First-principles data

crystal; space group; system; experiment; method; remark; result
ZnSnP2; P-4m2, #115; biaxially strained by +1.6% in the (001) plane; -; SCAN; -; "energy relative to the unstrained cell 3.729 meV/atom; mean in-plane stress, positive in tension 1.911 GPa"
SrMgAg2; R-3m, #166; -; -; HISS; -; calculated band gap 0.0 eV
ZrTi3N2; Imma, #74; 2 GPa; -; optB86b-vdW; -; calculated band gap 0.0 eV
LiYPtSi; F-43m, #216; -; -; PET-OMat-S+D3(BJ) (machine-learned potential); without LO-TO splitting; top optical phonon 360 cm⁻¹
CsLiSe; P4/nmm, #129; -; -; PET-OMat-S+D3(BJ) (machine-learned potential); -; volume 28 Å³ per atom
SnPt2S2Se4; C2, #5; -; -; r2SCAN+rVV10; -; hole mass (harmonic mean over directions) 0.714 m_e
Ag2AuIn; P4/mmm, #123; -; -; rev-vdW-DF2; -; "density of states within about 0.2 eV of the Fermi level 0.298 states/eV per atom; mean Fermi velocity 11.82 10⁵ m/s"
LiAgAl2Se4; I-42m, #121; -; -; DFT-r2SCAN; -; calculated band gap 2.1 eV
CaSrSb; I4/mmm, #139; -; -; PET-OMAD-S (machine-learned potential); -; "elastic constant C44 20.56 GPa; Poisson's ratio (Hill average) 0.204; longitudinal speed of sound in a polycrystal 3.761 km/s; transverse speed of sound in a polycrystal 2.293 km/s; elastic Debye temperature 234.4 K"
Hg4SSe2Te; R3m, #160; -; -; DFT-PBEsol; -; volume 29 Å³ per atom
K2NiF4-type Rb2MgF4; I4/mmm; +3% uniaxial strain along [100], other dimensions held; -; AM05; -; "energy relative to the unstrained cell 2.615 meV/atom; uniaxial stress, positive in tension 2.005 GPa"
ilmenite-type MnNiO3; R-3; -3% biaxial strain in the (0001) plane; unstrained MnNiO3 (R-3): ordered moment 2.2 μB (for Mn, neutron diffraction); DFT-HSE06; -; "largest spin moment on one atom 2.626 μB; energy relative to the unstrained cell 23.11 meV/atom; mean in-plane stress, positive in tension -13.52 GPa"
α-ThSi2-type LaSi2; I41/amd; -; -; DFT-r2SCAN; -; volume 22 Å³ per atom
CuAu-ordered CuInSe2; -; -; "CuInSe2 (I-42d): thermal conductivity 3.7 W/(m K) (298 K), thermal conductivity 0.086 W/(cm K) (273 K); CuInSe2 (chalcopyrite, I-42d): thermal conductivity 0.09 W/(cm K), or 9 W/(m K)"; DFT-r2SCAN; -; "lowest optical phonon at the zone centre (negative if imaginary) 53.29 cm⁻¹; mean lattice thermal conductivity at 300 K 7.964 W/(m K); lattice thermal conductivity across the c axis at 300 K 8.237 W/(m K); lattice thermal conductivity along the c axis at 300 K 7.418 W/(m K); mean lattice thermal conductivity at 300 K with a single isotope of each element 8.023 W/(m K)"
3R-NbSe2; -; biaxially strained by +1% in the (0001) plane; unstrained NbSe2 (R3m): volume 21.62 Å³/atom (diffraction); optB88-vdW; -; volume 23 Å³ per atom
InScO2; R-3m, #166; -; -; SG4; -; "density of states within about 0.2 eV of the Fermi level 0.250 states/eV per atom; mean Fermi velocity 3.934 10⁵ m/s"
MgNbZnNi; F-43m; -; -; DFT-HSE06; -; calculated band gap 0.0 eV
Ba2LaNbO6; C2/m; -; -; DFT-HSE06; -; calculated band gap 4.6 eV
Ga7Al; Fm-3m, #225; -; -; DFT (LDA); -; volume 17 Å³ per atom
BaCO3; C2/m, #12; -; BaCO3 (witherite, Pnma): formation enthalpy -1216.3 kJ/mol (298 K); DFT-HSE06; -; energy of formation -2.4 eV per atom
TiMoSi; P4/nmm, #129; -; -; HISS; -; volume 15 Å³ per atom
CdSe; Fm-3m, #225; biaxially strained by -1% in the (001) plane; unstrained CdSe (phase not stated): band gap 1.74 eV (bulk material); MS-B86bl; -; calculated band gap 0.0 eV
NaInTe2; P-4m2; -; NaInTe2 (I4/mcm): volume 31.53 Å³/atom (diffraction); DFT-HSE06; -; volume 38 Å³ per atom
Mo2SiGe3; Cm, #8; -; -; HISS+SOC; -; calculated band gap 0.0 eV
Zr2HfC2N; P-3m1, #164; cell parameters taken from Zr2NbC2N; -; DFT-r2SCAN; -; "resistivity from phonons at 300 K (in the basal plane) 8.980 μΩ cm; resistivity from phonons at 300 K (along c) 13.36 μΩ cm; electron-phonon coupling constant λ 0.296; electrons' mean free path at 300 K 16.06 nm"
HfNbMo3; R3m, #160; -; -; OFR2; -; density of states within about 0.2 eV of the Fermi level 0.664 states/eV per atom
P4SeS; P-1, #2; -; -; vdW-DF3-opt2; -; energy of formation -0.1 eV per atom
Nb3MoRu2; Cmmm, #65; -; -; DFT-HSE06; -; volume 16 Å³ per atom
Cu2ZnPd; Fm-3m, #225; -; -; PET-OMAD-S (machine-learned potential); -; volume 13 Å³ per atom
VSn3O8; Immm, #71; -; -; DFT-r2SCAN; -; "highest zone-centre vibration of the computed cell 785.6 cm⁻¹; largest spin moment on one atom 0.895 μB"
zinc-blende AlAs; -; sheared by +1.5% between the [001] and [110] axes; unstrained AlAs (zincblende, F-43m): smallest direct gap 3.0 eV; DFT-HSE06; -; calculated smallest direct gap 2.809 eV
BaSrI3Cl; R3m; -; -; DFT-HSE06; doubtful: the cell and its end members may not have kept one structure; energy of mixing from BaSrCl4 and BaSrI4 in the R-3m structure 52.24 meV/atom